Simulation summary

Cr2WCo5 (space group Cmmm) by HSE06 hybrid DFT (remark: doubtful: the cell isn't fully relaxed) => mean density of states in a window of roughly ±0.2 eV centred on E_F 0.270 states/eV per atom, spin polarization near the Fermi level -9.57 %, max. atomic spin moment m_s 3.022 μ_B
VSb3Se8 (space group R-3m, No. 166) by HSE06+D3(BJ) => calculated energy band gap 0.0 eV
ScMnIr4 (space group F-43m, No. 216) by SevenNet-0 (machine-learned potential) (remark: not the ground state) => G_H 53.04 GPa, modulus of elasticity (Hill average) 147.6 GPa, elastic stiffness c11 263.4 GPa, elastic stiffness c12 206.8 GPa, elastic stiffness c44 80.60 GPa, Poisson's ratio (Voigt–Reuss–Hill average) 0.391
Mn3B4 (space group Immm, No. 71) by DFT-LDA => total magnetic moment per atom 0.6 μ_B/atom
TiAl2 (space group Cmmm, No. 65), +1.5% biaxial strain in the (100) plane by N12 => cell volume per atom 16 Å³ per atom [experiment: unstrained TiAl2 (Cmmm): volume = 16.09 Å³/atom (diffraction)]
Ag5Pd3 (space group P2/m, No. 10) by HSE03 => calculated energy band gap 0.0 eV
Ba3B2Cr3O12 (space group P-62m) by PBE+U => total magnetic moment per atom 0.3 μ_B/atom
LiSmS2 (space group R-3m, No. 166) by HSE06 hybrid DFT => mean density of states in a window of roughly ±0.4 eV centred on E_F 0.563 states/eV per atom, spin polarization near the Fermi level 97.83 %, max. atomic spin moment m_s 5.222 μ_B
Fe2NiB (space group I-4, No. 82), +1.5% uniaxial strain along [100] by HSE06 hybrid DFT => total magnetic moment per atom 1.6 μ_B/atom
TiMoP2 (space group P6_3/mmc, No. 194) by AM05+SOC => mean density of states in a window of roughly ±0.2 eV centred on E_F 0.506 states/eV per atom
Ga2Al4AsBi5 (space group P3m1, No. 156) by M08-SO => calculated min. direct gap 1.397 eV
AgCuInTe3 (space group Cm, No. 8) by HSE06 hybrid DFT => mean density of states in a window of roughly ±0.2 eV centred on E_F 0.381 states/eV per atom